Calculated properties

Formula & Space group & System & measured & Theory & Result \\
\hline
chalcopyrite CdSiAs2 & I-42d & Ru substituting for Cd, 1 in 10 & undoped CdSiAs2 (I-42d): band gap = 1.55 eV & DD-r2SCANH & calculated widest gap near the Fermi level 0.739 eV; calculated gap between filled and empty levels 0.739 eV; net spin moment of the cell 2 μB; largest spin moment on one atom 1.276 μB \\
ZrSe$_2$ & P6$_3$mc & - & ZrSe2 (P-3m1): band gap = 1.2 eV & HSE06+D3(BJ) & calculated widest gap near the Fermi level 0.758 eV; calculated gap between filled and empty levels 0.758 eV \\